Crystal, Space group, Case, Functional, Remark, Result, measured
BaPt2Ni, R-3m, on the lattice of BaIr2Ni, HSE12s+SOC, -, density of states within about 0.2 eV of the Fermi level 0.472 states/eV per atom; mean Fermi velocity 4.411 10⁵ m/s, -
Zr3SiSe, Cmcm, +0.8% biaxial strain in the (001) plane, vdW-DF3-opt1, -, "density of states within about 0.2 eV of the Fermi level 0.623 states/eV per atom; energy relative to the unstrained cell 1.370 meV/atom; mean in-plane stress, positive in tension 1.264 GPa", -
Ni-Sn compound NiSn, P63/mmc, uniaxial [0001] strain of +0.75%, DFT-LDA, -, "density of states within about 0.2 eV of the Fermi level 0.505 states/eV per atom; mean Fermi velocity 7.167 10⁵ m/s; energy relative to the unstrained cell 0.358 meV/atom; uniaxial stress, positive in tension 1.056 GPa", -
palladium platinum fluoride PdPtF6, R-3, uniaxial [0001] strain of -0.5%, hybrid DFT (HSE06), doubtful: it relaxed to a cell whose proportions differ from the given one's by over 8%, "density of states within about 0.2 eV of the Fermi level 0.555 states/eV per atom; energy relative to the unstrained cell 0.037 meV/atom; uniaxial stress, positive in tension -0.156 GPa", -
Mg-Rh-Al compound Mg2RhAl3, R-3m, -, hybrid DFT (HSE06), -, density of states within about 0.2 eV of the Fermi level 0.271 states/eV per atom, -
strontium nickel copper antimonide Sr2NiCuSb2, P-6m2, -, DFT (r2SCAN), -, "density of states within about 0.2 eV of the Fermi level 0.536 states/eV per atom; Drude plasma energy (mean over directions) 3.153 eV; Drude plasma energy (in the basal plane) 3.843 eV; resistivity times mean free path, ρλ (mean over directions) 27.89 10⁻¹⁶ Ω m²; resistivity times mean free path, ρλ (in the basal plane) 19.50 10⁻¹⁶ Ω m²", -
nickel silicide NiSi, Pmmn, -, vdW-DF3-opt2, -, density of states within about 0.2 eV of the Fermi level 0.276 states/eV per atom; mean Fermi velocity 5.895 10⁵ m/s, -
Cr-Co-Pt compound CrCoPt2, P4/mmm, -, DFT (r2SCAN), doubtful, density of states within about 0.2 eV of the Fermi level 0.726 states/eV per atom; mean Fermi velocity 4.196 10⁵ m/s; spin polarisation near the Fermi level 22.95 %, -
tungsten titanium nitride WTi3N4, Pmm2, -, optB88-vdW, -, density of states within about 0.2 eV of the Fermi level 0.441 states/eV per atom; spin polarisation near the Fermi level -28.99 %; largest spin moment on one atom 0.528 μB, -
Ta-V-Mo-Ga compound Ta2VMoGa2, P-4m2, -, DFT (r2SCAN), -, density of states within about 0.2 eV of the Fermi level 0.354 states/eV per atom, -
Hf-Ir-Cu compound HfIr2Cu, P4/mmm, -, rev-vdW-DF2, -, density of states within about 0.2 eV of the Fermi level 0.823 states/eV per atom; mean Fermi velocity 3.058 10⁵ m/s, -
AuBiOSe, Cmme, -, OFR2, -, density of states within about 0.2 eV of the Fermi level 0.027 states/eV per atom, -
Nb-V-Mo compound Nb2VMo, F-43m, -, MS-PBEl, -, density of states within about 0.2 eV of the Fermi level 1.161 states/eV per atom; mean Fermi velocity 4.949 10⁵ m/s, -
Bi-Pt compound Bi2Pt, Fm-3m, -, WC+SOC, -, density of states within about 0.2 eV of the Fermi level 0.386 states/eV per atom, -
TiMnAu4, C2/m, -, DFT (r2SCAN), -, density of states within about 0.2 eV of the Fermi level 0.394 states/eV per atom; spin polarisation near the Fermi level 23.92 %; largest spin moment on one atom 4.341 μB, -
silver chromium oxide Ag2CrO2, P-3m1, -, DFT (r2SCAN), -, density of states within about 0.2 eV of the Fermi level 0.353 states/eV per atom; spin polarisation near the Fermi level 84.77 %; largest spin moment on one atom 2.444 μB, -
L10 NiPd, P4/mmm, -, optB88-vdW, -, density of states within about 0.2 eV of the Fermi level 1.650 states/eV per atom; mean Fermi velocity 2.712 10⁵ m/s; spin polarisation near the Fermi level -76.09 %; largest spin moment on one atom 0.774 μB, -
Ga2SbB2P5, Cm, lattice parameters set to Ga2AlB2P5 values, SOGGA11, -, density of states within about 0.2 eV of the Fermi level 0.257 states/eV per atom, -
V4AuC2S, P-6m2, -, WC, -, density of states within about 0.2 eV of the Fermi level 0.693 states/eV per atom, -
NbVTa2, Fm-3m, on the lattice of NbVMo2, r²SCAN+SOC, -, density of states within about 0.2 eV of the Fermi level 1.367 states/eV per atom; mean Fermi velocity 4.882 10⁵ m/s, -
MgPt5, Cmmm, +0.75% uniaxial strain along [100], DFT-LDA, -, density of states within about 0.2 eV of the Fermi level 0.811 states/eV per atom, -
Ti-Rh-Al compound TiRh2Al, I4/mmm, -, HSEsol+SOC, -, density of states within about 0.2 eV of the Fermi level 0.230 states/eV per atom; mean Fermi velocity 7.129 10⁵ m/s, -
Cu-Pt compound Cu4Pt, C2/m, -, vdW-DF3-opt2, -, density of states within about 0.2 eV of the Fermi level 0.333 states/eV per atom, -
tungsten molybdenum germanide WMoGe4, C2/m, -, LDA (VWN), -, density of states within about 0.2 eV of the Fermi level 0.271 states/eV per atom, -
Ta3MoGe2C2, P3m1, -, DFT (r2SCAN), -, density of states within about 0.2 eV of the Fermi level 0.352 states/eV per atom, -
RuRh3Al4, Pmmm, -, DFT-LDA, -, density of states within about 0.2 eV of the Fermi level 0.175 states/eV per atom, -
Rh-Cu-Sn compound Rh2CuSn, Fm-3m, lattice parameters set to Rh2CuGe values, hybrid DFT (HSE06), -, density of states within about 0.2 eV of the Fermi level 0.259 states/eV per atom; mean Fermi velocity 7.695 10⁵ m/s, -
hafnium tantalum niobium nitride HfTaNb2N4, P4mm, -, hybrid DFT (HSE06), -, density of states within about 0.2 eV of the Fermi level 0.336 states/eV per atom, -
Ti3Ni3GeSi2, P-62m, lattice parameters set to Ti3Pd3GeSi2 values, DFT (r2SCAN), -, density of states within about 0.2 eV of the Fermi level 0.575 states/eV per atom, -
ThCr2Si2-type LaCo2P2, I4/mmm, P = 6 GPa, DFT-LDA, -, density of states within about 0.2 eV of the Fermi level 0.809 states/eV per atom; spin polarisation near the Fermi level 18.00 %; largest spin moment on one atom 0.427 μB, "LaCo2P2 (I4/mmm) at ambient pressure: ordered moment 0.46 μB (single crystal, for Co, 2 K, spontaneous magnetisation per Co)"
Zn-Ga-Sn compound Zn2Ga2Sn, P-3m1, lattice parameters set to Au2Ga2Sn values, DFT-LDA, -, density of states within about 0.2 eV of the Fermi level 0.389 states/eV per atom, -
molybdenum tin carbide Mo2SnC, P-6m2, lattice parameters set to Mo2GaC values, BLYP, -, density of states within about 0.2 eV of the Fermi level 0.811 states/eV per atom; mean Fermi velocity 4.198 10⁵ m/s, -